PBEsol predicts that wakefieldite (VYO4) (under uniaxial strain of +0.5% in the [001] direction) has an average volume per atom of 13.2 Å³ per atom. In experiments on unstrained VYO4 (I41/amd), the volume is 13.28 Å³/atom (diffraction).
HSE06 gives TlBa2SbO6 (I4/m) (P = 4 GPa) an average volume per atom of 14.4 Å³ per atom.
PBEsol predicts that CsBrCl2 (R-3m) has a Debye temperature derived from elastic moduli of 136.7 K.
HSE06 predicts that Al2NiTi (Cmcm) has a computed VBM–CBM gap of 0.00 eV.
PBEsol gives SrLiNaSe2 (P3m1) a mean high-frequency relative permittivity of 4.678, a n∞ (orientational average) of 2.163 and a linear birefringence (e-ray index minus o-ray index) of -0.016.
HSE06 predicts that RhRbS2 (P-3m1) has a computed VBM–CBM gap of 2.27 eV.
HLE17 predicts that Zr2TiSiO8 (C222) (remark: doubtful) has a hole conductivity effective mass (directional harmonic mean) of 3.261 m_e.
r²SCAN+D3(BJ)-ATM predicts that FrRb2TaO4 (I-42m) (+2% biaxial strain in the (001) plane, other dimensions held) has a strain energy Es of 4.470 meV atom⁻¹ and an average in-plane stress (σxx + σyy)/2 (tensile > 0) of 1.438 GPa.
r2SCAN predicts that Ti3Mn2Fe (P4/mmm) (+1.5% biaxial strain in the (001) plane) (remark: doubtful) has an average volume per atom of 13.9 Å³ per atom.
PBEsol predicts that V4Hf (C2/m) has a mass density of 8.683 g cm⁻³, a mean nearest-neighbour distance of 2.476 angstrom, a lattice parameter a of 12.54 angstrom, a lattice parameter b of 4.250 angstrom, a c-axis length of 2.756 angstrom and an interaxial angle β in the conventional cell of 95.44 deg.
PBEsol+U gives paramontroseite VO2 ((010) biaxial strain, ε = -2.4%) a net spin moment of 0.33 μB per atom.
MS0 gives YPd4CuGa2 (P4/mmm) a density of states within about 0.2 eV of the Fermi energy of 0.509 states/eV per atom.